Formula & Symmetry & System & Theory & Remark & Result & measured \\
\hline
I$_{4}$PdPt & C222$_{1}$, #20 & - & HSE06+D3 & - & calculated band gap 1.04 eV & - \\
Mn$_{5}$O$_{8}$ & R$\bar{3}$m, #166 & - & DFT (r2SCAN) & - & formation energy -2.06 eV per atom & - \\
ErIrRhSi$_{2}$ & P4/nmm, #129 & - & DFT (PBE) & - & formation energy -1.06 eV per atom & - \\
SrCuO2 & P42/mmc & element: Cu & PBEsol+U+V & - & mean U by linear response 10.25 eV; mean V to the ligands by linear response 1.36 eV; d share of the valence-band top by PBEsol+U+V 6 % & - \\
Mn$_{2}$Si$_{2}$Yb & I4/mmm, #139 & - & DFT (r2SCAN) & - & net magnetic moment 0.00 μB per atom & - \\
Cl$_{8}$MnNa$_{6}$ & Fm$\bar{3}$m, #225 & - & DFT (PBE) & - & volume 24.2 Å³ per atom & volume = 23.59 Å³/atom (diffraction) \\
Li2RuF6 & P42/mnm & - & r2SCAN+rVV10 & - & calculated least direct gap 0.81 eV & - \\
Li3Ni3FeO8 & C2/m & - & r2SCAN+U & - & formation energy -1.47 eV per atom & - \\
Ba2ClF3 & P4/nmm & - & DFT (PBEsol) & - & net magnetic moment 0.00 μB per atom & - \\
BO$_{3}$Rh & R$\bar{3}$c, #167 & - & hybrid DFT (HSE06) & - & calculated least direct gap 3.27 eV & - \\
BF$_{6}$H$_{2}$K & C2, #5 & - & DFT (PBE) & - & formation energy -2.43 eV per atom & - \\
CoF$_{3}$ & Pnma, #62 & - & r2SCAN+U & - & density 3.91 g/cm³ & CoF3 (phase not stated): density = 3.88 g/cm³ (hexagonal crystals) \\
C16 NiZr$_{2}$ & I4/mcm, #140 & - & DFT (r2SCAN) & - & net magnetic moment 0.00 μB per atom & - \\
GaLa$_{3}$P$_{2}$Pd$_{3}$ & P6$_{3}$/mmc, #194 & - & DFT (r2SCAN) & - & net magnetic moment 0.06 μB per atom & - \\
Ba$_{2}$Cu$_{4}$S$_{10}$Zr$_{3}$ & C2/m, #12 & - & r2SCAN+rVV10 & - & calculated band gap 0.41 eV & - \\
CuAlF6 & R32 & - & DFT (PBE) & - & formation energy -2.39 eV per atom & - \\
As$_{2}$O$_{7}$Pb$_{2}$ & C2/m, #12 & - & hybrid DFT (HSE06) & - & formation energy -1.28 eV per atom & - \\
AuCs$_{2}$CuO$_{2}$ & Imm2, #44 & - & DD-r2SCANH with spin-orbit coupling & - & calculated band gap 3.24 eV & - \\
Co$_{2}$Cs$_{3}$O$_{5}$ & Cm, #8 & - & r2SCAN+U & - & net magnetic moment 0.00 μB per atom & - \\
IRhTh & P4/nmm, #129 & - & r2SCAN+rVV10 & - & net magnetic moment 0.00 μB per atom & - \\
HfLu$_{2}$N$_{4}$Y & P4/mmm, #123 & - & DFT (r2SCAN) & - & bulk modulus 202 GPa & - \\
post-perovskite F$_{3}$NaNi & - & - & DFT (r2SCAN) & - & density 4.20 g/cm³; energy above competing phases 15 meV/atom; cohesive energy 4.23 eV/atom & - \\
AlBaLaO$_{6}$Ti & R3m, #160 & - & DFT (r2SCAN) & - & calculated band gap 2.89 eV & - \\
B$_{4}$LuNi & Cmmm, #65 & - & DFT (PBE) & - & net magnetic moment 0.00 μB per atom & - \\
Lu3FeOs5 & R-3m & - & DFT-LDA & - & net magnetic moment 0.00 μB per atom & - \\
LiCaIr & P63/mmc & - & DFT (r2SCAN) & - & density 7.11 g/cm³; cohesive energy 3.61 eV/atom; states at Fermi level 0.09 per eV per atom & - \\
NdRhSi & I4$_{1}$md, #109 & - & DFT (r2SCAN) & 4f moments left out & net magnetic moment 0.00 μB per atom & - \\
CoFeO$_{6}$Sc$_{2}$ & R3, #146 & - & DFT (PBE) & - & density 4.73 g/cm³; energy above competing phases 91 meV/atom; cohesive energy 5.95 eV/atom & - \\
Br$_{6}$MnTc & P$\bar{3}$1m, #162 & - & r2SCAN+U+rVV10 & - & volume 29.2 Å³ per atom & - \\
CoGeHf & Pnma, #62 & - & DFT (PBE) & - & net magnetic moment 0.00 μB per atom & - \\
BiCsSn & Imm2, #44 & - & r2SCAN+rVV10 & - & density 6.14 g/cm³; energy above competing phases -11 meV/atom; cohesive energy 2.66 eV/atom & - \\
Ba2PdF6 & Cmce & - & DFT (r2SCAN) & - & formation energy -3.28 eV per atom & - \\